Relaxed structures from a DFT study of interstitial Pt in HfSiO4 (I41/amd)

They can include metastable forms and reference structures, such as a clean host or a free molecule. Learned potentials proposed many of the starting structures, and made any amorphous part.

A periodic cell (Hf16O64PtSi16, charge +1, atomic moments summing to 0.9 μB), relaxed in r2SCAN with forces of up to 0.32 eV/Å left:
97
Lattice="6.5812 -6.5812 5.9708 6.5812 6.5812 5.9708 -6.5812 -6.5812 5.9708" pbc="T T T"
O -1.216 -1.678 2.643
O 1.214 -1.81 2.667
Si -0.015 -1.67 3.739
Hf 3.328 1.691 3.779
O 3.262 -0.422 4.099
O 3.327 -2.859 4.155
O -0.014 -2.857 4.839
O 0.012 -0.408 4.763
Hf 0.03 -4.924 5.215
Si 3.286 -1.619 5.216
O 2.078 -4.928 5.633
O 4.492 -4.915 5.612
O -4.442 -4.752 5.578
O -2.017 -4.846 5.576
O 2.076 1.64 5.639
O 4.501 1.638 5.634
O 2.071 -1.629 6.294
O 4.506 -1.601 6.289
Si 3.29 -4.923 6.714
Si -3.184 -4.8 6.666
Hf 0.001 -1.637 6.719
Hf 6.582 -1.621 6.709
Si 3.285 1.644 6.721
Hf 6.502 4.817 6.687
O -0.005 -6.137 7.131
O 0.001 -3.701 7.146
O 6.531 -3.688 7.099
O 6.602 0.418 7.123
O 6.547 2.82 7.101
O 6.231 -6.116 7.184
Pt -4.94 -6.294 7.453
O -2.946 -6.117 7.737
O 3.295 -6.138 7.793
O -3.238 -3.687 7.828
O 3.289 -3.703 7.779
O 3.293 0.435 7.805
O 3.29 2.868 7.789
Hf -3.21 -8.348 8.235
Hf 3.285 -8.211 8.216
Si 0 -4.922 8.211
Hf 3.29 -1.64 8.205
Si 6.589 1.625 8.204
Si 6.482 -4.802 8.262
O -1.191 -8.24 8.623
O 1.23 -8.209 8.62
O -1.216 -1.601 8.635
O 1.22 -1.63 8.63
O 5.363 -1.631 8.621
O 7.796 -1.648 8.628
O -1.204 -4.916 9.311
O 1.213 -4.928 9.291
O 5.31 -4.848 9.348
O 5.376 1.637 9.269
O 7.807 1.662 9.277
O 7.732 -4.743 9.358
Si 0.024 -8.217 9.697
Hf 3.264 -4.926 9.71
Si 0.005 -1.62 9.708
Si 6.576 -1.631 9.706
Hf 9.868 1.635 9.711
Hf 3.311 1.668 9.671
O 3.308 -9.414 10.09
O 3.291 -6.991 10.118
O 3.308 -2.858 10.082
O 9.871 -2.85 10.127
O 9.864 -0.421 10.123
O 3.278 -0.41 10.164
O 0.001 -9.432 10.768
O 0.008 -7.003 10.773
O -0.038 -2.861 10.768
O 6.562 -2.829 10.809
O 0.028 -0.424 10.825
O 6.582 -0.408 10.778
Hf -0.043 -11.471 11.146
Si 3.295 -8.213 11.19
Hf 0.006 -4.947 11.183
Hf 6.561 -4.911 11.225
Si 3.305 -1.675 11.185
Si 9.848 -1.635 11.199
O 2.065 -4.921 11.618
O 4.497 -4.944 11.626
O 2.076 -8.231 12.269
O 4.51 -8.214 12.274
O 2.078 -1.829 12.256
O 4.506 -1.677 12.282
O 11.063 -1.66 12.273
O 8.642 -1.628 12.277
Si 3.284 -4.957 12.691
Hf 6.587 -1.63 12.683
O 6.582 -6.145 13.092
O 6.584 -3.712 13.109
O 3.27 -6.163 13.772
O 3.325 -3.762 13.795
Hf 3.291 -8.2 14.185
Si 6.589 -4.936 14.176
O 5.372 -4.943 15.262
O 7.797 -4.941 15.259

A periodic cell (Hf16O64PtSi16, charge +3, atomic moments summing to 0.9 μB), relaxed in r2SCAN with forces of up to 0.34 eV/Å left:
97
Lattice="6.5812 -6.5812 5.9708 6.5812 6.5812 5.9708 -6.5812 -6.5812 5.9708" pbc="T T T"
Pt 1.642 0.185 1.497
O -1.215 -1.727 2.643
O 1.24 -1.609 2.668
Si -0.031 -1.638 3.752
Hf 3.384 1.692 3.799
O 3.301 -0.433 4.097
O 3.328 -2.873 4.167
O 0.041 -2.855 4.807
O -0.028 -0.39 4.784
Hf 0.044 -4.934 5.201
Si 3.29 -1.623 5.227
O -2.033 -4.821 5.529
O 4.479 -4.954 5.627
O 2.071 -4.945 5.647
O 2.068 1.632 5.579
O 4.505 1.656 5.643
O -4.528 -4.964 5.892
O 2.069 -1.628 6.296
O 4.506 -1.609 6.301
Si 3.276 -4.937 6.734
Si -3.086 -4.787 6.698
Hf 0.001 -1.649 6.735
Hf 6.578 -1.619 6.721
Si 3.26 1.643 6.698
Hf 6.413 4.77 6.653
O -0.033 -6.148 7.122
O -0.008 -3.717 7.136
O 6.436 -3.703 7.081
O 6.598 0.415 7.119
O 6.609 2.824 7.114
O 6.265 -6.159 7.231
O -2.98 -6.161 7.707
O 3.318 -6.148 7.816
O 3.293 -3.718 7.803
O 3.266 0.434 7.785
O 3.255 2.859 7.778
O -3.149 -3.704 7.859
Hf 3.267 -8.22 8.229
Si 0.01 -4.936 8.204
Si 6.373 -4.785 8.242
Hf 3.285 -1.651 8.203
Si 6.601 1.612 8.202
Hf -3.125 -8.395 8.284
O -1.162 -8.265 8.637
O 1.238 -8.199 8.621
O 5.351 -1.659 8.637
O 7.787 -1.672 8.618
O -1.22 -1.609 8.638
O 1.217 -1.628 8.641
O 7.812 -4.958 9.054
O 5.373 1.638 9.243
O -1.194 -4.954 9.311
O 1.215 -4.945 9.291
O 7.803 1.636 9.293
O 5.318 -4.82 9.41
Hf 3.338 1.648 9.614
Si 0.054 -8.227 9.716
Hf 3.242 -4.936 9.738
Si 6.576 -1.657 9.707
Si -0.003 -1.623 9.711
Hf 9.853 1.611 9.723
O 3.243 -9.469 10.128
O 3.305 -7.02 10.124
O 3.246 -2.856 10.128
O 9.832 -2.864 10.13
O 9.853 -0.435 10.123
O 3.314 -0.391 10.155
O 0.035 -9.446 10.779
O 0.014 -7.016 10.786
O -0.043 -2.873 10.77
O 6.625 -2.886 10.783
O -0.013 -0.433 10.842
O 6.563 -0.438 10.785
Hf -0.1 -11.47 11.139
Si 3.291 -8.239 11.202
Hf 0.017 -4.971 11.185
Si 3.317 -1.641 11.186
Si 9.814 -1.646 11.194
Hf 6.528 -4.933 11.295
O 2.065 -4.946 11.617
O 4.495 -4.943 11.666
O 2.08 -8.255 12.291
O 4.517 -8.243 12.272
O 4.502 -1.727 12.294
O 11.029 -1.684 12.272
O 2.047 -1.619 12.268
O 8.63 -1.618 12.289
Si 3.267 -4.97 12.707
Hf 6.6 -1.64 12.682
O 6.603 -6.146 13.124
O 6.614 -3.722 13.132
O 3.269 -6.167 13.791
O 3.258 -3.759 13.796
Hf 3.29 -8.2 14.187
Si 6.608 -4.938 14.212
O 5.363 -4.926 15.267
O 7.8 -4.95 15.331

A periodic cell (Hf16O64PtSi16, charge -4), relaxed in r2SCAN with forces of up to 0.22 eV/Å left:
97
Lattice="6.5812 -6.5812 5.9708 6.5812 6.5812 5.9708 -6.5812 -6.5812 5.9708" pbc="T T T"
O -1.197 -1.733 2.67
O 1.231 -1.668 2.66
Si 0.004 -1.672 3.737
Hf 3.308 1.699 3.741
O 3.341 -2.855 4.141
O 3.342 -0.429 4.188
O 0.023 -2.87 4.828
O 0.011 -0.447 4.803
Hf 0.049 -4.965 5.218
Si 3.334 -1.666 5.241
O -4.495 -5.035 5.638
O 2.091 -4.756 5.57
O 4.517 -5.036 5.654
O -2.058 -4.946 5.682
O 2.103 1.467 5.713
O 4.53 1.634 5.651
O 2.104 -1.661 6.296
O 4.552 -1.72 6.31
O 2.634 -6.886 6.443
Si 3.258 -5.26 6.723
Si -3.294 -4.955 6.733
Hf 0.027 -1.641 6.717
Hf 6.701 4.893 6.687
Hf 6.632 -1.677 6.816
Si 3.342 1.582 6.766
O 0.042 -6.103 7.124
O 6.647 -3.785 7.129
O 6.534 0.419 7.137
O 6.594 2.839 7.117
O 6.601 -6.197 7.169
O 0.008 -3.685 7.186
O 3.197 -3.873 7.749
O -3.308 -3.701 7.763
O 3.373 0.345 7.822
O -3.371 -6.077 7.906
O 3.369 2.774 7.867
Hf 3.338 -8.171 8.094
O 3.819 -6.09 8.103
Si 6.63 -4.97 8.245
Si 0.024 -4.924 8.223
Hf 3.34 -1.787 8.223
Si 6.582 1.633 8.21
Hf -3.287 -8.172 8.257
O 1.249 -8.226 8.577
O 5.426 -1.78 8.592
O -1.139 -1.592 8.589
O 1.258 -1.618 8.59
O 7.78 -1.593 8.605
O -1.2 -8.239 8.738
O 7.825 1.661 9.242
O 7.853 -5.08 9.291
O -1.194 -4.989 9.292
O 1.235 -5.019 9.295
O 5.392 1.677 9.306
O 5.47 -4.772 9.378
Si 0.082 -8.26 9.724
Hf 3.328 -4.949 9.71
Si 0.06 -1.659 9.683
Hf 3.325 1.571 9.722
Hf 9.881 1.649 9.731
Si 6.558 -1.815 9.885
O 3.109 -2.914 10.044
O 10.21 -2.828 10.002
O 9.984 -0.417 10.027
O 3.438 -0.509 10.107
O 3.291 -9.524 10.175
O 3.225 -7.054 10.169
O 0.057 -2.907 10.724
O 6.518 -0.339 10.733
O 0.09 -9.497 10.781
O 0.066 -7.047 10.811
O 0.102 -0.464 10.788
O 5.257 -2.453 11
Hf -0.007 -11.558 11.223
Si 3.294 -8.283 11.207
Hf 0.011 -4.974 11.194
Hf 6.489 -4.931 11.223
Si 3.609 -1.758 11.191
Pt 8.074 -2.814 11.324
Si 9.892 -1.494 11.295
O 4.435 -5.008 11.603
O 2.023 -4.944 11.666
O 2.202 -1.789 12.232
O 11.261 -1.651 12.247
O 2.092 -8.266 12.303
O 4.53 -8.235 12.273
O 4.393 -1.159 12.572
Si 3.256 -4.934 12.71
Hf 6.395 -1.583 12.716
O 6.566 -6.163 13.11
O 6.344 -3.746 13.177
O 3.283 -6.144 13.771
O 3.354 -3.705 13.767
Hf 3.304 -8.221 14.217
Si 6.552 -4.965 14.207
O 7.815 -4.974 15.232
O 5.382 -4.999 15.329

A periodic cell (Hf42O168PtSi42, charge +4), relaxed in r2SCAN with forces of up to 0.10 eV/Å left:
253
Lattice="-13.1625 0 5.9708 -6.5812 -13.1625 0 3.2906 3.2906 14.927" pbc="T T T"
O -4.507 -8.265 0.347
Si -3.288 -4.92 0.741
O -6.76 -10.278 1.08
O -6.892 -12.763 1.223
O -9.848 -12.739 1.82
O -3.285 -6.136 1.822
O -3.298 -3.707 1.827
Si -6.808 -11.377 2.216
Si -6.584 -4.917 2.25
Hf -3.363 -1.652 2.259
O -5.366 -8.265 2.638
O -1.203 -1.7 2.616
O -7.797 -8.24 2.661
O -5.393 -1.634 2.666
O -11.943 -11.533 3.31
O -7.8 -4.926 3.331
O -5.364 -4.932 3.325
O -7.806 -11.415 3.427
Hf -9.913 -11.507 3.744
Si -6.573 -8.242 3.734
Hf -9.872 -4.948 3.739
Hf -3.291 -4.923 3.74
Si -6.613 -1.65 3.737
O -9.888 -9.454 4.145
O -9.876 -7.016 4.147
O -3.303 -7.003 4.135
O -3.288 -2.848 4.136
O -3.265 -0.423 4.139
O -9.932 -2.837 4.185
O -13.151 -9.47 4.803
O -6.521 -9.493 4.786
O -13.166 -7.045 4.805
O -6.579 -7.033 4.817
O -6.581 -2.86 4.822
O -6.607 -0.432 4.818
O -0.024 -0.359 4.769
Hf -13.126 -11.522 5.205
Si -9.873 -8.236 5.224
Hf -13.164 -5.013 5.19
Hf -6.576 -4.948 5.223
Si -9.829 -1.605 5.214
Si -3.257 -1.639 5.223
Hf -6.659 -11.502 5.36
O -15.231 -11.42 5.527
O -11.097 -11.538 5.642
O -11.097 -4.949 5.645
O -8.657 -4.943 5.64
O -4.502 -4.933 5.636
O -2.07 -4.925 5.628
O -8.684 -11.524 5.674
O -17.74 -11.648 6.063
O -8.647 -8.256 6.293
O -15.241 -8.247 6.293
O -11.088 -8.243 6.305
O -4.52 -8.206 6.312
O -8.667 -1.704 6.341
O -4.478 -1.635 6.292
O -2.033 -1.646 6.29
O -11.151 -1.508 6.282
Hf -13.409 -1.835 6.61
Si -9.899 -11.535 6.747
Si -16.228 -11.38 6.737
Hf -13.159 -8.251 6.718
Hf -6.581 -8.205 6.733
Si -9.873 -4.986 6.711
Si -3.283 -4.934 6.716
Hf -6.506 -1.666 6.7
O -13.18 -10.33 7.131
O -13.166 -6.18 7.117
O -6.585 -6.148 7.128
O -13.147 -3.756 7.129
O -6.566 -3.72 7.13
O -6.61 0.411 7.135
O 0 0.434 7.148
O -6.594 -10.308 7.151
Pt -11.518 0.108 7.463
O -9.563 0.397 7.732
O -9.891 -10.317 7.807
O -9.867 -6.182 7.801
O -3.288 -6.15 7.797
O -9.886 -3.754 7.795
O -3.279 -3.715 7.792
O -3.294 0.409 7.808
O -16.277 -10.282 7.874
Si -13.128 -11.537 8.217
Hf -9.874 -8.258 8.208
Hf -16.444 -8.168 8.213
Hf -3.295 -8.218 8.208
Si -13.16 -4.986 8.214
Si -6.576 -4.936 8.215
Hf -3.24 -1.655 8.223
Si -0.004 1.643 8.244
Hf -9.621 -1.835 8.32
O -14.383 -8.224 8.622
O -11.951 -8.247 8.616
O -7.798 -8.23 8.618
O -5.365 -8.22 8.631
O -1.182 -1.651 8.618
O -5.3 -1.643 8.616
O -11.882 -1.508 8.645
O -7.687 -1.695 8.65
O -18.459 -11.647 8.863
O -14.341 -11.541 9.32
O -11.925 -11.532 9.294
O -11.935 -4.951 9.277
O -14.376 -4.941 9.283
O -7.802 -4.923 9.285
O -5.361 -4.946 9.293
O -1.221 1.637 9.306
O 1.213 1.649 9.306
Si -13.164 -8.236 9.699
Si -6.587 -8.228 9.702
Hf -9.864 -5.011 9.729
Hf -3.284 -4.934 9.696
Si -6.464 -1.654 9.738
Si -13.203 -1.603 9.713
Si 0.028 -1.644 9.706
Hf -3.282 1.629 9.719
Hf -16.316 -11.453 9.8
O -9.875 -9.463 10.113
O -16.475 -9.433 10.14
O -9.879 -7.038 10.113
O -3.248 -7.009 10.129
O -9.812 -2.874 10.135
O -3.271 -2.866 10.117
O -9.82 -0.435 10.075
O -3.265 -0.437 10.126
O -13.101 -2.836 10.742
O -13.174 -9.454 10.778
O -6.591 -9.442 10.785
O -13.162 -7.014 10.773
O -6.597 -7.014 10.785
O -6.525 -2.869 10.8
O -6.536 -0.428 10.789
O 0.02 -0.431 10.784
Si -9.892 -8.254 11.191
Si -16.469 -8.199 11.208
Si -3.255 -8.227 11.196
Hf -13.158 -4.948 11.187
Hf -6.57 -4.941 11.202
Si -3.272 -1.653 11.203
Si -9.846 -1.626 11.207
Hf -6.537 1.643 11.226
Hf -0.012 1.641 11.199
O -17.681 -11.526 11.533
O -15.25 -11.5 11.623
O -8.652 -4.959 11.604
O -11.079 -4.939 11.593
O -4.499 -4.931 11.607
O -2.063 -4.919 11.597
O -4.503 1.637 11.61
O -2.078 1.644 11.617
O 2.063 1.664 11.613
O -11.083 -1.62 12.247
O -15.246 -8.215 12.269
O -11.106 -8.237 12.264
O -8.678 -8.234 12.272
O -4.504 -8.214 12.26
O -2.061 -1.656 12.284
O -8.636 -1.624 12.278
O -4.489 -1.648 12.285
Si -16.498 -11.513 12.688
Hf -13.174 -8.226 12.672
Hf -6.639 -8.226 12.658
Si -9.869 -4.936 12.685
Si -3.278 -4.909 12.672
Hf -13.133 -1.663 12.706
Hf -6.561 -1.651 12.709
Hf 0.001 -1.657 12.686
Si -3.294 1.645 12.694
O -13.171 -10.303 13.099
O -6.622 -10.298 13.1
O -6.575 -6.162 13.105
O -13.163 -6.149 13.084
O -13.151 -3.719 13.078
O -6.587 -3.724 13.102
O -6.588 0.43 13.101
O -0.049 0.42 13.092
O -3.273 -6.144 13.739
O -16.504 -10.295 13.757
O -9.898 -10.301 13.766
O -9.88 -6.15 13.762
O -9.866 -3.71 13.753
O -3.279 -3.714 13.777
O -9.91 0.432 13.756
O -3.302 0.431 13.774
Hf -3.435 -8.161 14.082
Hf -9.894 -8.225 14.163
Si -13.157 -4.935 14.166
Si -6.584 -4.939 14.18
Hf -9.851 -1.645 14.186
Hf -3.285 -1.628 14.183
Si -6.606 1.645 14.179
Si -0.113 1.638 14.152
O -14.387 -8.232 14.571
O -11.952 -8.227 14.574
O -7.827 -8.233 14.587
O -5.41 -8.245 14.562
O -11.928 -1.649 14.584
O -7.79 -1.639 14.604
O -5.359 -1.642 14.604
O -1.212 -1.648 14.595
O -14.371 -4.928 15.249
O 1.11 1.6 15.238
O -11.945 -4.929 15.25
O -7.796 -4.942 15.263
O -5.364 -4.924 15.258
O -7.82 1.642 15.262
O -5.399 1.641 15.27
O -1.279 1.655 15.271
Si -13.171 -8.23 15.632
Si -6.624 -8.232 15.665
Hf -9.872 -4.937 15.661
Hf -3.304 -4.872 15.667
Si -6.576 -1.644 15.684
Hf -9.889 1.647 15.673
Hf -3.339 1.647 15.667
O -9.874 -9.452 16.073
O -16.422 -9.444 16.098
O -9.858 -7.011 16.069
O -9.865 -2.863 16.079
O -3.288 -2.847 16.1
O -9.866 -0.422 16.093
O -3.296 -0.416 16.096
O -13.169 -9.44 16.731
O -13.16 -7.019 16.728
O -6.57 -7.024 16.75
O -13.147 -2.862 16.753
O -6.575 -2.859 16.766
O -6.585 -0.429 16.774
Si -9.85 -8.23 17.13
Hf -13.165 -4.915 17.14
Hf -6.606 1.628 17.149
Hf -6.588 -4.931 17.161
Si -9.868 -1.65 17.159
O -11.101 -4.97 17.58
O -8.658 -4.949 17.572
O -4.546 1.643 17.596
O -8.655 1.669 17.605
O -11.065 -8.232 18.204
O -11.082 -1.67 18.245
O -15.233 -8.239 18.32
O -8.659 -1.655 18.252
Hf -13.09 -8.213 18.518
Si -9.875 -4.967 18.645
Si -9.888 1.664 18.652
O -13.226 -6.207 19.095
O -13.163 -3.744 19.066
O -6.556 2.929 19.111
O -9.924 0.414 19.721
O -9.919 2.854 19.782
Si -13.174 -4.955 20.145
O -11.936 -1.633 20.566

A periodic cell (Hf42O168PtSi42, charge +2), relaxed in r2SCAN:
253
Lattice="-13.1625 0 5.9708 -6.5812 -13.1625 0 3.2906 3.2906 14.927" pbc="T T T"
O -4.512 -8.237 0.357
Si -3.289 -4.922 0.745
O -6.643 -10.263 1.145
O -6.958 -12.688 1.203
O -9.872 -12.732 1.816
O -3.287 -6.133 1.831
O -3.292 -3.707 1.826
Si -6.579 -4.913 2.248
Hf -3.322 -1.64 2.242
Si -6.648 -11.373 2.315
O -1.208 -1.693 2.622
O -7.801 -8.21 2.664
O -5.368 -8.217 2.675
O -5.371 -1.631 2.658
O -11.947 -11.517 3.318
O -7.796 -4.925 3.322
O -5.36 -4.914 3.324
O -7.842 -11.427 3.381
O -5.422 -11.3 3.427
Hf -9.886 -11.505 3.746
Hf -9.865 -4.951 3.721
Hf -3.293 -4.911 3.743
Si -6.589 -1.635 3.732
Si -6.59 -8.196 3.752
O -9.818 -2.877 4.094
O -3.286 -2.845 4.141
O -3.271 -0.42 4.14
O -9.888 -9.442 4.151
O -9.878 -7.014 4.151
O -3.297 -6.983 4.157
O -13.154 -9.457 4.808
O -13.17 -7.032 4.811
O -6.582 -6.975 4.821
O -6.571 -2.848 4.814
O -6.586 -0.419 4.816
O -0.029 -0.367 4.788
O -6.614 -9.389 4.86
Hf -13.119 -11.514 5.214
Si -9.88 -8.229 5.233
Hf -13.163 -4.988 5.203
Hf -6.577 -4.922 5.233
Si -9.854 -1.716 5.22
Si -3.268 -1.633 5.224
Hf -6.597 -11.457 5.281
O -11.086 -11.524 5.649
O -15.213 -11.404 5.555
O -11.093 -4.95 5.644
O -8.655 -4.942 5.641
O -4.501 -4.92 5.645
O -2.068 -4.914 5.641
O -8.664 -11.508 5.662
O -17.709 -11.561 5.925
O -15.246 -8.242 6.306
O -11.101 -8.24 6.309
O -8.668 -8.223 6.316
O -4.515 -8.196 6.328
O -11.071 -1.937 6.279
O -8.638 -1.704 6.312
O -4.486 -1.629 6.3
O -2.048 -1.642 6.296
Hf -13.282 -1.798 6.633
Si -9.873 -11.521 6.737
Si -16.257 -11.372 6.738
Hf -13.168 -8.244 6.725
Hf -6.591 -8.2 6.736
Si -9.871 -4.982 6.713
Si -3.284 -4.924 6.725
Hf -6.537 -1.646 6.707
O -13.181 -10.312 7.139
O -13.169 -6.178 7.128
O -6.582 -6.137 7.14
O -13.168 -3.76 7.13
O -6.571 -3.708 7.139
O -6.606 0.428 7.137
O 0.009 0.442 7.142
O -6.58 -10.285 7.156
Pt -11.584 0.219 7.356
O -9.604 0.42 7.705
O -9.882 -10.307 7.811
O -9.878 -6.183 7.802
O -3.287 -6.138 7.81
O -9.836 -3.783 7.827
O -3.283 -3.707 7.802
O -3.29 0.423 7.807
O -16.358 -10.267 7.877
Si -13.162 -11.523 8.226
Si -6.576 -11.51 8.229
Hf -16.454 -8.169 8.236
Hf -9.878 -8.245 8.216
Hf -3.293 -8.21 8.23
Si -13.165 -4.977 8.218
Si -6.575 -4.925 8.222
Hf -9.725 -1.796 8.225
Hf -3.262 -1.643 8.22
O -14.386 -8.212 8.633
O -11.954 -8.237 8.628
O -7.801 -8.22 8.632
O -5.361 -8.213 8.645
O -7.747 -1.672 8.634
O -5.334 -1.635 8.621
O -1.198 -1.641 8.621
O -11.931 -1.446 8.585
O -14.378 -11.515 9.317
O -11.945 -11.519 9.298
O -14.378 -4.939 9.294
O -11.938 -4.942 9.279
O -7.794 -4.93 9.3
O -5.359 -4.93 9.3
O -1.215 1.647 9.301
O 1.221 1.654 9.304
Si -13.167 -8.222 9.711
Si -6.585 -8.221 9.711
Hf -9.864 -4.979 9.722
Hf -3.286 -4.926 9.708
Si -13.194 -1.585 9.701
Si -6.527 -1.643 9.718
Si 0.015 -1.643 9.705
Hf -3.287 1.641 9.712
Hf -16.424 -11.447 9.815
O -9.881 -9.452 10.122
O -9.882 -7.023 10.122
O -3.262 -7.002 10.144
O -3.279 -2.857 10.121
O -9.869 -2.85 10.104
O -9.87 -0.41 10.07
O -3.277 -0.427 10.123
O -16.449 -9.407 10.159
O -13.097 -2.826 10.733
O -13.174 -9.437 10.792
O -6.589 -9.436 10.792
O -13.162 -7 10.785
O -6.591 -7.006 10.793
O -6.556 -2.858 10.79
O -6.563 -0.42 10.783
O 0.013 -0.429 10.785
Hf -13.144 -11.51 11.213
Si -16.461 -8.183 11.227
Si -9.891 -8.239 11.199
Si -3.264 -8.218 11.221
Hf -13.159 -4.926 11.191
Hf -6.577 -4.931 11.204
Si -9.87 -1.612 11.18
Si -3.282 -1.642 11.202
Hf -0.005 1.646 11.196
O -17.657 -11.508 11.642
O -15.242 -11.496 11.63
O -11.085 -4.93 11.599
O -8.658 -4.936 11.607
O -4.505 -4.923 11.615
O -2.07 -4.923 11.612
O -4.508 1.645 11.61
O -2.077 1.65 11.613
O 2.071 1.672 11.616
O -15.241 -8.195 12.295
O -11.103 -8.226 12.278
O -8.675 -8.225 12.276
O -4.505 -8.211 12.287
O -11.085 -1.608 12.257
O -8.653 -1.623 12.255
O -4.501 -1.64 12.279
O -2.069 -1.646 12.283
Si -16.449 -11.502 12.73
Hf -13.173 -8.217 12.692
Hf -6.625 -8.218 12.673
Si -9.874 -4.928 12.688
Si -3.287 -4.913 12.687
Hf 0.001 -1.652 12.688
Hf -13.144 -1.626 12.693
Hf -6.578 -1.642 12.691
Si -3.293 1.65 12.691
O -13.167 -10.295 13.108
O -6.599 -10.293 13.106
O -13.161 -6.139 13.097
O -6.587 -6.148 13.102
O -13.155 -3.705 13.084
O -6.585 -3.716 13.101
O -6.587 0.434 13.104
O -0.026 0.426 13.091
O -16.452 -10.284 13.798
O -9.886 -10.295 13.766
O -9.88 -6.145 13.765
O -3.293 -6.138 13.765
O -9.874 -3.707 13.759
O -3.283 -3.709 13.78
O -9.86 0.438 13.791
O -3.295 0.435 13.769
Hf -3.418 -8.165 14.145
Hf -9.89 -8.221 14.176
Si -13.16 -4.92 14.174
Si -6.585 -4.93 14.182
Hf -9.864 -1.639 14.179
Hf -3.29 -1.628 14.183
Si -6.591 1.649 14.184
Si -0.054 1.641 14.164
O -14.382 -8.224 14.6
O -11.951 -8.226 14.598
O -7.825 -8.224 14.59
O -5.417 -8.193 14.568
O -7.797 -1.653 14.585
O -11.936 -1.643 14.589
O -5.363 -1.65 14.591
O -1.214 -1.642 14.596
O 1.166 1.61 15.243
O -14.373 -4.923 15.26
O -11.948 -4.925 15.259
O -7.801 -4.932 15.261
O -5.367 -4.928 15.262
O -7.8 1.649 15.274
O -5.377 1.647 15.266
O -1.246 1.651 15.263
Si -13.166 -8.23 15.667
Si -6.621 -8.218 15.675
Hf -9.875 -4.931 15.668
Hf -3.299 -4.886 15.686
Si -6.583 -1.655 15.665
Hf -9.872 1.652 15.693
Hf -3.31 1.655 15.669
O -16.426 -9.435 16.121
O -9.866 -9.441 16.077
O -9.868 -7.004 16.081
O -9.869 -2.861 16.081
O -3.284 -2.841 16.096
O -9.87 -0.423 16.099
O -3.293 -0.412 16.091
O -6.589 -0.435 16.737
O -13.166 -9.443 16.765
O -13.164 -7.021 16.76
O -6.596 -7.006 16.753
O -13.158 -2.861 16.755
O -6.581 -2.864 16.755
Si -9.86 -8.225 17.147
Hf -13.169 -4.926 17.159
Hf -6.59 -4.933 17.169
Si -9.871 -1.649 17.164
Hf -6.582 1.619 17.16
O -11.102 -4.957 17.585
O -8.663 -4.936 17.576
O -8.649 1.645 17.606
O -4.516 1.669 17.583
O -11.08 -8.24 18.218
O -11.087 -1.671 18.246
O -15.235 -8.226 18.325
O -8.658 -1.653 18.251
Hf -13.119 -8.245 18.587
Si -9.878 -4.953 18.653
Si -9.88 1.657 18.66
O -13.221 -6.197 19.104
O -13.168 -3.741 19.072
O -6.606 2.871 19.151
O -9.936 0.409 19.716
O -9.879 2.853 19.779
Si -13.178 -4.95 20.158
O -11.942 -1.645 20.565
